* lithium peroxide (Pnma, #62), (001) facet, 6.2 Å thin film: HISS calculated smallest direct gap 4.801 eV [observed: bulk LiO (P63/mmc): optical gap = 3.0 eV (powder, 295 K, UV/Vis diffuse reflectance)]
* Cu2HgSiSeTe3 (Cm, #8), (010) facet, 8.5 Å thin film: HSE (remark: doubtful: the cells may differ in a second way, such as a distortion that only some of them made, so their differences needn't come from the stated change) calculated smallest direct gap 1.652 eV
* zinc-blende beryllia, (110) facet, 13.4 Å thin film: HISS calculated smallest direct gap 8.271 eV [observed: bulk BeO (P63mc): band gap = 10.4 eV]
* Mg2ZnS2Se (Cmc21, #36), (110) facet, 18.0 Å thin film: DFT-LDA calculated smallest direct gap 2.797 eV
* SrGaP (Pnma), (010) surface, 9.1 Å film: HISS+SOC (remark: doubtful: the gap is so narrow that the bands may be crossed or inverted) calculated smallest direct gap 0.075 eV
* Cu2HgGeS2Se2 (Fmm2, #42): HSE12 calculated smallest direct gap 1.178 eV
* wolframite-type gallium tantalate, (010) facet, 16.7 Å thin film: GGA-PBEsol calculated smallest direct gap 3.287 eV
* Ba2CdSb2 (Cmc21, #36), (100) facet, 4.9 Å thin film: HSEsol calculated smallest direct gap 1.632 eV
* NaTaN2 (I-42d, #122), (110) facet, 3.8 Å thin film: HSE calculated smallest direct gap 2.291 eV
* Tl2ZrBr6 (R-3, #148), 2D form, N = 2 layers: HSE calculated smallest direct gap 3.732 eV
* corundum-type gallia: r2SCAN+rVV10 calculated smallest direct gap 3.856 eV [observed: smallest direct gap = 5.32 eV (corundum)]
* Bi3InTe6 (Cmc21, #36), (010) facet, 7.6 Å thin film: HISS calculated smallest direct gap 1.565 eV
* Cd3S2Te (P63mc, #186), (10-10) facet, 7.4 Å thin film: HSE calculated smallest direct gap 1.712 eV
* Na3Ba3AsSb2, (10-10) film, about 7 Å thick (on the ordered crystal's own axes): r²SCAN calculated smallest direct gap 0.695 eV
* Sn3GeSSe7 (Cm, #8), 2D form, N = 2 layers: HSE06+D3 calculated smallest direct gap 1.310 eV
* ZrSnS4 (P21, #4): GW (G0W0 from r2SCAN) calculated smallest direct gap 1.690 eV
* KCuTe (P63/mmc), (11-20) surface, 8.8 Å film: HSE12s calculated smallest direct gap 2.569 eV
* Cs2GeCl5Br (I4mm, #107), (100) facet, 11.0 Å thin film: HSE calculated smallest direct gap 3.324 eV
* WMo4Se10 (Cm, #8), 2D form, N = 2 layers: HSEsol calculated smallest direct gap 1.864 eV, hole mass (harmonic mean over directions) 1.190 m_e [observed: bulk Mo0.8W0.2Se2 (alloy, P63/mmc): smallest direct gap = 1.55 eV (single crystal, 300 K, A exciton transition energy, exciton binding not added, piezoreflectance)]
* SrAg2GeS4 (I222, #23), (001) facet, 11.4 Å thin film: HISS+SOC calculated smallest direct gap 2.562 eV
* Cd2Zn3Se2Te3 (Cm, #8), (010) facet, 4.3 Å thin film: HSE calculated smallest direct gap 2.991 eV
* BaSbSe2F (P21/c, #14), 2D form, 1 monolayer: r2SCAN+D3(BJ) calculated smallest direct gap 1.786 eV
* Ga5PAs2Sb2 (I-4m2, #119), (100) facet, 4.1 Å thin film: HSE calculated smallest direct gap 1.495 eV
* Rb3LuF6 (C2/m, #12), (010) facet, 13.1 Å thin film: HSE calculated smallest direct gap 7.302 eV
* K2PtCl6-type potassium hexachlorotitanate, (111) facet, 16.9 Å thin film: HISS calculated smallest direct gap 4.211 eV
* CsHgBiF6 (P312): HSE12+SOC calculated smallest direct gap 5.212 eV
* In2TeSe (P-3m1, #164), 2D form, N = 2 layers: rev-vdW-DF2 calculated smallest direct gap 0.801 eV
* InGaSe3 (P21/m, #11), 2D form, N = 3 layers: HSE06+D3(BJ) calculated smallest direct gap 1.909 eV
* MgCd4Se5 (I-4, #82), (100) facet, 14.4 Å thin film: DFT-LDA calculated smallest direct gap 0.557 eV
* Ge2Si5C (Cm, #8), (010) facet, 7.3 Å thin film: HSEsol calculated smallest direct gap 0.915 eV
* KTlCdSnTe4 (I222), (010) surface, 4.2 Å film: r²SCAN calculated smallest direct gap 1.355 eV
* ZrBrCl (R3m, #160): HSE06+D3(BJ) calculated smallest direct gap 1.994 eV, hole mass (harmonic mean over directions) 0.598 m_e